Computed values

PBEsol predicts that Mg2PI [R-3m] (remark: without LO-TO splitting) has a highest-frequency Γ mode without LO–TO splitting of 304 cm-1. RPBE predicts that α-Pt2Si (remark: without LO-TO splitting) has a highest-frequency Γ mode without LO–TO splitting of 314 cm-1. PBE predicts that rock-salt CsF [Fm-3m] (at 2 GPa) (remark: without LO-TO splitting) has a highest-frequency Γ mode without LO–TO splitting of 127 cm-1. As measured, CsF (Fm-3m) has a highest zone-centre phonon of 127 cm⁻¹ (film, far-infrared transmission). EAM (force field) gives AgCuAl2 [P3m1] (remark: doubtful: it relaxed to a cell whose proportions differ from the given one's by over 8%; without LO-TO splitting) a highest-frequency Γ mode without LO–TO splitting of 278 cm-1. PET-OMAD-S (machine-learned potential) gives SnSi7 [P3m1] (remark: without LO-TO splitting) a highest-frequency Γ mode without LO–TO splitting of 478 cm-1. PET-OMat-S (machine-learned potential) gives Mg2HgSSe2 [I-4m2] (remark: without LO-TO splitting) a highest-frequency Γ mode without LO–TO splitting of 302 cm-1. PBEsol+D3 predicts that Na3As-type Li3P (remark: without LO-TO splitting) has a highest-frequency Γ mode without LO–TO splitting of 509 cm-1. PBEsol predicts that Rh2CuAl [Pmm2] (remark: without LO-TO splitting) has a highest-frequency Γ mode without LO–TO splitting of 333 cm-1. PET-OMAD-S (machine-learned potential) gives TaNbC2 [R-3m] (remark: without LO-TO splitting) a highest-frequency Γ mode without LO–TO splitting of 679 cm-1. PBEsol predicts that MgHgS2 [P-4m2] (remark: without LO-TO splitting) has a highest-frequency Γ mode without LO–TO splitting of 347 cm-1. PET-MAD-S 1.6 (machine-learned potential) predicts that ScInN2 [P-4m2] (remark: without LO-TO splitting) has a highest-frequency Γ mode without LO–TO splitting of 585 cm-1. LDA gives half-Heusler LiAlSi (remark: without LO-TO splitting) a highest-frequency Γ mode without LO–TO splitting of 383 cm-1. PBEsol gives Ti2RuAl [P4/mmm] (remark: without LO-TO splitting) a highest-frequency Γ mode without LO–TO splitting of 320 cm-1. PBEsol predicts that ScGaN2 [R-3m] (remark: without LO-TO splitting) has a highest-frequency Γ mode without LO–TO splitting of 638 cm-1. PBEsol predicts that CuAu-I-type Ga2AsSb (remark: without LO-TO splitting) has a highest-frequency Γ mode without LO–TO splitting of 239 cm-1. PBEsol predicts that Ga4As3Sb [I-42m] (remark: without LO-TO splitting) has a highest-frequency Γ mode without LO–TO splitting of 257 cm-1.